At the LDA level, MgZn2S2Se (space group Imm2, no. 44) shows an electron effective mass m* of 0.16 mₑ.
According to GGA-PBEsol, monoclinic Cu2SiS3 (space group Cc) (+3% biaxial strain in the (001) plane) (remark: doubtful) has a static dielectric constant of 11.
According to optB86b-vdW, Zn4SSe3 (space group P3m1, no. 156) has a theoretical band-gap energy of 1.3 eV.
At the DSH level, Sn2BO3Br (space group P321, no. 150) shows a theoretical band-gap energy of 4.0 eV.
At the r2SCAN+SOC level, Ga3AlAsSb3 (space group P3m1, no. 156) (-2% strain applied along the [11-20] axis) shows a volume per atom of 27 Å³/atom.
According to LC-ωPBE, Y2Ga2AlAs5 (space group R3m, no. 160) has a theoretical band-gap energy of 5.7 eV.
According to GGA-PBEsol, Mg5HgO6 (space group C2/m, no. 12) has a volume per atom of 10 Å³/atom.
At the GGA-PBEsol level, LiNO3 (space group R-3c) shows a volume per atom of 10 Å³/atom.
According to GGA-PBEsol, LuScNb2O8 (space group Cm, no. 8) has a polycrystalline shear modulus in the Voigt-Reuss-Hill approximation of 46.10 GPa, a polycrystalline Young's modulus (Hill) of 126.0 GPa, a Poisson's ratio (Hill) of 0.367, a polycrystalline longitudinal elastic wave velocity v_l of 6.467 km s⁻¹ and a transverse elastic wave velocity in the polycrystal of 2.968 km s⁻¹.
According to BEEF-vdW, hcp Ni (space group P63/mmc) (remark: without LO-TO splitting) has an ω_max(Γ) of 279 cm⁻¹.
According to LAK, VW3 (space group Immm, no. 71) has a theoretical band-gap energy of 0.0 eV.
According to rVV10, ZrSe2 (space group Cmc21) has a volume per atom of 26 Å³/atom.
According to SevenNet-l3i5 (machine-learned potential), NaGaSn (space group P6_3/mmc, no. 194) (remark: doubtful: it relaxed to a cell whose proportions differ from the given one's by over 8%; without LO-TO splitting) has an ω_max(Γ) of 187 cm⁻¹.
At the LDA level, LaTiN2 (space group P4/mmm) shows a formation energy per atom of -1.6 eV/atom.
According to GGA-PBEsol, Lu2InGe (space group Amm2, no. 38) has a volume per atom of 23 Å³/atom.
According to r²SCAN, Sr2YAuO6 (space group Fm-3m, no. 225) (keeping the Ba2YAuO6 lattice) has a lowest ω_opt(Γ) (< 0 if imaginary) of -146.8 cm⁻¹, an average electronic part of the relative permittivity of 4.960, an orientationally averaged refractive index in the long-wavelength limit of 2.227 and a birefringence Δn (n_e − n_o) of 0.000.
According to optPBE-vdW, SnMoTe4 (space group Cm) has a volume per atom of 30 Å³/atom.
According to r²SCAN, Ag2HgGeS4 (space group I-42m) has a theoretical E_g (direct) of 0.547 eV.
According to HSE, ZnB2GeO6 (space group R-3, no. 148) has a lowest ω_opt(Γ) (< 0 if imaginary) of 168.7 cm⁻¹.
According to GW (G0W0@HSE06), Mo3Te2SSe3 (space group Cm, no. 8) has a theoretical band-gap energy of 1.3 eV.
According to r²SCAN, AgAuAl2O4 (space group P-6m2, no. 187) (at 2.5 GPa) has a volume per atom of 11 Å³/atom.
At the EV93 level, anti-La2O3-type trimagnesium dinitride shows a theoretical band-gap energy of 1.8 eV. In experiments on Mg3N2 (Ia-3), the band gap is 2.8 eV.
According to r²SCAN, Ba2SrInN (space group P4/mmm, no. 123) has a volume per atom of 33 Å³/atom.
According to r2SCAN+D3(BJ)-ATM, post-perovskite MgGeO3 (space group Cmcm) has a static dielectric constant of 19. As measured, MgGeO3 (Pbca) has a static permittivity of 6.8 (polycrystal, microwave dielectric measurement).